Calculations on hexagonal Li3Sb [P63/mmc] with GGA-PBEsol yield a volume of 19.3 Å³ per atom. Experimentally, it has a volume of 19.88 Å³/atom (diffraction). Calculations on fluorite-type PtIn2 with GGA-PBE yield a density of states within about 0.2 eV of the Fermi level of 0.391 states/eV per atom and a mean Fermi velocity of 11.05 10⁵ m/s. With vdW-DF-cx, we obtain for HfSiC2 [P-4m2] a bulk modulus of 175 GPa. Calculations on Nb3Ru2Al [P4/mmm] with LDA yield a computed band gap of 0.00 eV. With GGA-PBEsol, we obtain for B1 scandium antimonide ((110) plane strained biaxially by -1%) a computed band gap of 0.00 eV. With GGA-PBEsol, we obtain for AlB2N2P [P3m1] (+0.75% biaxial strain in the (0001) plane) a lowest optical phonon at the zone centre (negative if imaginary) of 160.0 cm⁻¹. Calculations on AlB2-type yttrium diboride (under biaxial strain of +1.5% in the (10-10) plane, other dimensions fixed) with r²SCAN yield a density of states within about 0.2 eV of the Fermi level of 0.295 states/eV per atom, a mean Fermi velocity of 6.444 10⁵ m/s, an energy relative to the unstrained cell of 7.249 meV/atom and a mean in-plane stress, positive in tension of 6.154 GPa. With HSE06@PBE, we obtain for wurtzite aluminum nitride [P63mc] ((0001) plane strained biaxially by -1%) a computed smallest direct gap of 5.745 eV. When unstrained AlN (wurtzite, P63mc) is measured, the band gap is 6.28 eV (300 K). With B3LYP, we obtain for AlBAs2 [R3m] (at 5 GPa) a computed band gap of 1.50 eV. With GGA-PBEsol, we obtain for CdZnS2 [P3m1] a volume of 21.9 Å³ per atom. With r²SCAN+rVV10, we obtain for 3R-WSe2 [R3m] a volume of 20.7 Å³ per atom. In experiments on WSe2 (P63/mmc), the volume is 20.26 Å³/atom (diffraction). With r²SCAN, we obtain for CdIn [Fd-3m] a volume of 24.6 Å³ per atom. With GGA-PBEsol, we obtain for α-lithium metaaluminate [R-3m] a highest zone-centre vibration of the computed cell of 714.3 cm⁻¹. With GGA-PBEsol, we obtain for purple plague (AuAl2) ((001) plane strained biaxially by -1%) a volume of 17.9 Å³ per atom. Experimentally, unstrained AuAl2 (Fm-3m) has a volume of 18.00 Å³/atom (diffraction). With GGA-PBEsol, we obtain for 3C-silicon carbide ([110] axis strained uniaxially by -2%) a density of 3.268 g/cm³, a mean distance to the nearest neighbour of 1.871 Å, a shortest distance from C to its first shell of neighbours of 1.871 Å, a longest distance from C to its first shell of neighbours of 1.884 Å and a mean transverse strain of 0.307 %. In experiments on unstrained SiC (cubic, F-43m), the density is 3.2 g/cm³ (298 K). Calculations on Ti2CN [R3m] (on the lattice of Hf2CN) with GGA-PBEsol yield a density of states within about 0.2 eV of the Fermi level of 0.532 states/eV per atom, a mean Fermi velocity of 3.262 10⁵ m/s, a Drude plasma energy (mean over directions) of 3.626 eV, a Drude plasma energy (in the basal plane) of 3.614 eV, a Drude plasma energy (along c) of 3.648 eV and a resistivity times mean free path, ρλ (mean over directions) of 14.24 10⁻¹⁶ Ω m².